{"compound": "α-MoSi2", "space_group": "I4/mmm", "method": "rVV10", "bulk modulus [GPa]": 196, "experimental value": "bulk modulus 191.8 GPa (tetragonal, sample density 5.991 g/cm3, about 96% dense)"}
{"compound": "cubic Y2O3", "space_group": "Ia-3", "method": "RPBE", "bulk modulus [GPa]": 128, "experimental value": "bulk modulus 143 GPa"}
{"compound": "CaF2", "space_group": "Fm-3m", "method": "PBEsol, Reuss's bound at 300 K, on the crystal relaxed again in that", "bulk modulus [GPa]": 79, "experimental value": "bulk modulus 86.4 GPa (fluorite, isotropic polycrystalline average)"}
{"compound": "beta-HfB2O5", "method": "AM05", "bulk modulus [GPa]": 230, "experimental value": "bulk modulus 223 GPa (single crystal, synchrotron single-crystal X-ray diffraction in a diamond anvil cell)"}
{"compound": "akermanite dicalcium magnesium disilicate", "method": "rev-vdW-DF2", "bulk modulus [GPa]": 92, "experimental value": "bulk modulus 93.5 GPa (powder, synchrotron X-ray diffraction)"}
{"compound": "B20 cobalt monosilicide", "space_group": "#198", "method": "OFR2", "bulk modulus [GPa]": 245, "experimental value": "bulk modulus 207 GPa"}
{"compound": "spinel cadmium chromium selenide", "method": "rVV10", "bulk modulus [GPa]": 67, "experimental value": "bulk modulus 81 GPa (powder, 300 K, synchrotron XRD in helium)"}
{"compound": "rock-salt cesium hydride", "method": "vdW-DF2", "bulk modulus [GPa]": 10, "experimental value": "bulk modulus 8 GPa (NaCl structure)"}
{"compound": "Bi12TiO20", "space_group": "I23", "method": "BEEF-vdW", "bulk modulus [GPa]": 48}
{"compound": "Ba2YCu4O8", "space_group": "Cmmm", "method": "r²SCAN+D4", "bulk modulus [GPa]": 122, "experimental value": "bulk modulus 112 GPa (powder, X-ray diffraction)"}
{"compound": "cubic barium zirconate", "method": "B3LYP", "bulk modulus [GPa]": 156}
{"compound": "α-Al2O3", "space_group": "R-3c", "method": "PBE0", "bulk modulus [GPa]": 258, "experimental value": "bulk modulus 253 GPa (corundum, adiabatic)"}
{"compound": "alpha-beryllium hydride", "method": "optB86b-vdW", "bulk modulus [GPa]": 27}
{"compound": "B1 magnesium oxide", "method": "GGA-PBE", "bulk modulus [GPa]": 149, "experimental value": "bulk modulus 163 GPa (300 K, adiabatic)"}
{"compound": "CoBr2", "space_group": "P-3m1", "method": "r²SCAN+D3", "remark": "D3 may have made this false", "bulk modulus [GPa]": 25, "experimental value": "bulk modulus 24.9 GPa"}
{"compound": "gupeiite (triiron silicide)", "method": "vdW-DF3-opt2", "bulk modulus [GPa]": 226}